First-principles data

PBE predicts that a (101)-oriented surface of B11 CuTi (film 13.8 angstroms in thickness) has an electron work function of 4.30 eV.

PBEsol predicts that a (010)-oriented surface of monoclinic ordered CaGeSe1.5Te1.5 (Cm) (film 9.6 angstroms in thickness) has a mean nearest-neighbor separation of 2.639 Å, a distance between the top and bottom atomic planes of the slab of 9.167 Å and a shortest nearest-neighbor distance of 2.426 Å.

PBEsol predicts that orthorhombic C3NbTaTi (Imm2) has a calculated band gap of 0.00 eV.

PBEsol predicts that the (11-20) surface of hcp Re (P63/mmc) (9.7 Å film) has an electron work function of 3.99 eV. In the lab, it shows a work function of 5.08 eV (single crystal, (11-20) face, clean surface, field emission).

PBEsol predicts that the (11-20) surface of ZnSiP2 (P3m1) (5.6 Å film) has an electron work function of 5.51 eV.

PBE+D3(BJ) predicts that a nanosheet of monoclinic ordered W0.5Mo0.5SSe (Cm) (layer number N = 1) has a calculated smallest valence-to-conduction band gap at the same k-point of 1.681 eV. Measurements on W0.5Mo0.5SSe (alloy, P63/mmc) find an optical gap of 1.74 eV (nanostructure, UV-Vis absorbance).

r2SCAN gives a neutral V vacancy in Na3VO4 (I-42m) (32-atom cell, from the pure elements) (remark: doubtful: it includes the strain energy of another functional's geometry) a ΔE_f of 13.98 eV.

PBEsol gives Rb substituting for Ba in BaPtSi3 (I4mm) (1 in 5) a ΔE_sub of 2.32 eV.